{"compound": "WNb", "space_group": "No. 65", "method": "WC", "mean density of states in a window of roughly ±0.2 eV centred on EF [states/eV per atom]": 0.612, "average Fermi velocity [10⁵ m/s]": 7.645, "Voigt–Reuss–Hill shear modulus [GPa]": 86.76, "VRH Young's modulus [GPa]": 233.9}
{"compound": "W₂Zr₃HfN₆", "space_group": "No. 164", "method": "DFT (r2SCAN)", "remark": "doubtful: it includes the strain energy of another functional's geometry", "formation energy from the elements [eV per atom]": -1.09}
{"compound": "WTi", "space_group": "No. 11", "system": "+1.5% biaxial strain in the (001) plane, other dimensions held", "method": "PET-MAD-S 1.6 (machine-learned potential)", "min. optical phonon freq. at Γ (imag. as negative) [1/cm]": 127.6}
{"compound": "HgCdO₂", "space_group": "No. 123", "method": "SevenNet-l3i5 (machine-learned potential)", "cell volume per atom [Å^3/atom]": 14.4, "measured": "HgCdO2 (C2/m): volume = 15.04 Å³/atom (diffraction)"}
{"compound": "SrH₄O₃", "space_group": "No. 26", "system": "+1.6% biaxial strain in the (100) plane", "method": "optB88-vdW", "remark": "doubtful", "hole conductivity effective mass (directional harmonic mean) [m₀]": 3.175}
{"compound": "GaTlMg₁₀", "space_group": "No. 5", "method": "DFT (r2SCAN)", "⟨dNN⟩ (Ga site, 12-fold coordination) [Å]": 3.099}
{"compound": "AlB₃N₄", "space_group": "No. 115", "system": "+3% biaxial strain in the (110) plane, other dimensions held", "method": "PET-OMat-S (machine-learned potential)", "strain-induced change in total energy [meV per atom]": 27.69, "average in-plane stress (σxx + σyy)/2 (tensile > 0) [GPa]": 20.01}
{"compound": "GeBiInTe₄", "space_group": "No. 3", "method": "DFT (r2SCAN)", "remark": "doubtful: it includes the strain energy of another functional's geometry", "formation energy from the elements [eV per atom]": -0.16}
{"compound": "TiTaC₂", "space_group": "No. 187", "method": "revTPSS", "mean density of states in a window of roughly ±0.4 eV centred on EF [states/eV per atom]": 0.452}
{"compound": "WMoS3Te", "space_group": "P3m1", "method": "PBE+D3(BJ)", "conduction-band effective mass [m₀]": 0.57}
{"compound": "Ru₃NbZr₂Si₃", "space_group": "No. 38", "system": "-2% uniaxial strain along [010]", "method": "DFT (PBEsol)", "lattice parameter a [Å]": 3.722, "cell parameter along the b axis [Å]": 10.99, "c-axis length [Å]": 6.636, "volumetric mass density [g/cm³]": 8.104, "mean NN distance [Å]": 2.532, "shortest Zr nearest-neighbour distance [Å]": 2.723}
{"compound": "cobalt(II) orthosilicate", "space_group": "No. 227", "system": "+1.5% biaxial strain in the (001) plane", "method": "DFT (PBE)", "cell volume per atom [Å^3/atom]": 9.9, "measured": "unstrained Co2SiO4 (Pnma): volume = 10.51 Å³/atom (2 K, diffraction)"}
{"compound": "Ru₂MoZrN₂", "space_group": "No. 99", "system": "at 2 GPa", "method": "DFT-LDA", "lattice parameter a [Å]": 2.958, "c-axis length [Å]": 8.365, "volumetric mass density [g/cm³]": 9.469, "mean NN distance [Å]": 2.049, "shortest Zr nearest-neighbour distance [Å]": 2.135, "distance from zirconium to the furthest atom in its first coordination sphere [Å]": 2.135}
{"compound": "LuScIn2N4", "space_group": "Cm", "method": "DFT (r2SCAN)", "cell volume per atom [Å^3/atom]": 12.6}
{"compound": "AlGaLu₂S₅O", "space_group": "No. 8", "system": "on the lattice of In2GaAlS5O", "method": "DFT (PBEsol)", "remark": "doubtful", "conduction-band effective mass [m₀]": 0.38}
{"compound": "GeSnS₃Se", "space_group": "No. 156", "system": "on the lattice of ZrSnS3Se", "method": "hybrid DFT (HSE06)", "theoretical band gap [eV]": 0.84}
{"compound": "thiospinel tricobalt tetrasulfide", "method": "DFT (PBE)", "lattice parameter a [Å]": 9.288, "volumetric mass density [g/cm³]": 5.058, "mean NN distance [Å]": 2.164, "shortest Co nearest-neighbour distance [Å]": 2.127, "distance from cobalt to the furthest atom in its first coordination sphere [Å]": 2.257, "measured": "a = 9.416 Å (powder), density = 4.86 g/cm³ (linneite, cubic)"}
{"compound": "NiCoSi₄", "space_group": "No. 166", "system": "+1% uniaxial strain along [11-20]", "method": "DFT-LDA", "mean density of states in a window of roughly ±0.4 eV centred on EF [states/eV per atom]": 0.214}
{"compound": "Mg3MnO4", "space_group": "C2/m", "system": "-0.75% uniaxial strain along [001]", "method": "rigid-ion Morse (force field)", "cell volume per atom [Å^3/atom]": 9.8}
{"compound": "Zn₄S₃Te", "space_group": "No. 8", "system": "-2% biaxial strain in the (001) plane", "method": "DFT (PBEsol)", "conduction-band effective mass [m₀]": 0.16}
{"compound": "FeCuLi₄O₄", "space_group": "No. 10", "method": "MACE-MPA-0 (machine-learned potential)", "bulk modulus K [GPa]": 76}
{"compound": "HgMnTe₂", "space_group": "No. 115", "method": "MACE-MPA-0 (machine-learned potential)", "remark": "not the ground state", "Voigt–Reuss–Hill shear modulus [GPa]": 13.36, "VRH Young's modulus [GPa]": 36.08, "elastic constant C11 [GPa]": 63.09, "elastic constant C12 [GPa]": 22.66, "elastic constant C13 [GPa]": 34.32, "elastic constant C33 [GPa]": 52.69}
{"compound": "Rb₂GeS₃", "space_group": "No. 12", "system": "-0.5% biaxial strain in the (100) plane", "method": "MACE-MPA-0+D3(BJ) (machine-learned potential)", "strain-induced change in total energy [meV per atom]": 0.181, "average in-plane stress (σxx + σyy)/2 (tensile > 0) [GPa]": -0.193}
{"compound": "Sb₂RuCoO₆", "space_group": "No. 99", "method": "rev-vdW-DF2", "mean density of states in a window of roughly ±0.2 eV centred on EF [states/eV per atom]": 0.604, "spin polarization P close to the Fermi level [%]": -39.46, "maximum local spin moment [Bohr magnetons]": 2.538}
{"compound": "CuTi", "space_group": "No. 187", "method": "DFT (PBE)", "cell volume per atom [Å^3/atom]": 14.5, "measured": "CuTi (P4/mmm): volume = 14.08 Å³/atom (diffraction)"}
{"compound": "HgCdSTe", "space_group": "No. 156", "system": "+2% biaxial strain in the (0001) plane", "method": "PW91", "cell volume per atom [Å^3/atom]": 32.1}
{"compound": "4H-silicon carbide", "method": "HSE06@PBE", "theoretical Eg^dir [eV]": 4.448, "measured": "SiC (cubic, F-43m): smallest direct gap = 6.0 eV (300 K)"}
{"compound": "Zn₅PbS₃Se₃", "space_group": "No. 8", "system": "on the lattice of PbCd5S3Se3", "method": "DFT (r2SCAN)", "mean NN distance [Å]": 2.469, "⟨dNN⟩ (Zn site, 4-fold coordination) [Å]": 2.554}
{"compound": "rock-salt TiN", "space_group": "Fm-3m", "system": "+2% uniaxial strain along [001]", "method": "GFN1-xTB (tight binding)", "cell volume per atom [Å^3/atom]": 9.2, "measured": "unstrained TiN (Fm-3m): volume = 9.51 Å³/atom (diffraction)"}
{"compound": "NiMg₂", "space_group": "No. 12", "system": "at 20 GPa", "method": "EAM (force field)", "cell volume per atom [Å^3/atom]": 17.8, "measured": "NiMg2 (P6222) at ambient pressure: volume = 17.25 Å³/atom (diffraction)"}
{"compound": "ZrTaSi2", "space_group": "R-3m", "method": "DFT (PBE)", "direction-averaged ρλ [10⁻¹⁶ Ω m²]": 13.04, "ρλ figure of merit for basal-plane transport [10⁻¹⁶ Ω m²]": 12.87, "product of resistivity and electron mean free path along the c direction [10⁻¹⁶ Ω m²]": 13.39, "ν_VRH": 0.315, "speed of sound (longitudinal, polycrystalline) [km s⁻¹]": 5.316, "speed of sound (shear waves, polycrystal) [km s⁻¹]": 2.761}
{"compound": "zirconium ditelluride", "system": "freestanding sheet, +1% uniaxial strain along a shortest lattice vector, other dimensions held", "method": "DFT (PBE)", "mean density of states in a window of roughly ±0.2 eV centred on EF [states/eV per atom]": 0.321}